First-principles data

With DFT-PBE, we obtain for Ti substituting for Ga in GaAlO3 [R3c] (1 in 8) a cell parameter a of 4.950 Å, a lattice parameter c of 13.36 Å, an average distance from the impurity site to the 6 nearest atoms of 2.051 Å and a relative change in volume per atom of 0.699 %.

With DFT-PBEsol, we obtain for Au substituting for Ni ($\mathrm{Au_{Ni}}$) in hexagonal NiPd [P-6m2, no. 187] (site fraction 1/18) a density of states within about 0.4 eV of the Fermi energy of 1.623 states/eV per atom, a near-E$_{F}$ spin polarization of -60.29 % and a max. atomic spin moment m$_{s}$ of 0.785 μ_B.

Calculations on the (0001) surface of corundum-type In2O3 [R-3c] (9.7 Å film) with HSE06@PBE yield a valence band maximum below the vacuum level of 7.71 eV. In experiments on In2O3 (Ia-3), the ionisation energy is 8.15 eV.

Calculations on rhombohedral SrHfSbBi [R3m, no. 160] with PET-MAD-S 1.6 (machine-learned potential) yield a shear modulus (VRH average) of 31.95 GPa, an aggregate Young's modulus Y (VRH) of 79.43 GPa, an elastic stiffness constant C$_{11}$ of 92.56 GPa, an elastic stiffness constant C$_{12}$ of 22.85 GPa, an elastic stiffness constant C$_{13}$ of 37.41 GPa and an elastic stiffness constant C$_{33}$ of 83.29 GPa.

With PET-OMat-S (machine-learned potential), we obtain for an orthorhombic Ni$_{4}$As$_{3}$Bi(100) slab [Imm2, no. 44] (9.2 Å thick film) a γ$_{surf}$ of 0.80 J/m².

With vdW-DF-C09, we obtain for a (001)-oriented film of magnesium metasilicate (ca. 7 Å thick) a valence band maximum below the vacuum level of 6.75 eV.

With DFT-PBE, we obtain for Si substituting for Al ($\mathrm{Si_{Al}}$) (site 3 of 3) in orthorhombic Al$_{5}$GaP$_{6}$ [C222, no. 21] (20% Si-doped) a cell parameter a of 5.533 Å, a lattice parameter b of 16.27 Å, a lattice parameter c of 5.433 Å, an average distance from the impurity site to the 4 nearest atoms of 2.307 Å and a relative change in volume per atom of -2.292 %.

Calculations on Pb2SeTe [R-3m] with DFT-HSE06 yield a calculated smallest direct gap of 1.071 eV. In the lab, PbSe0.5Te0.5 (alloy, Fm-3m) shows a band gap of 0.3 eV (300 K, optical gap).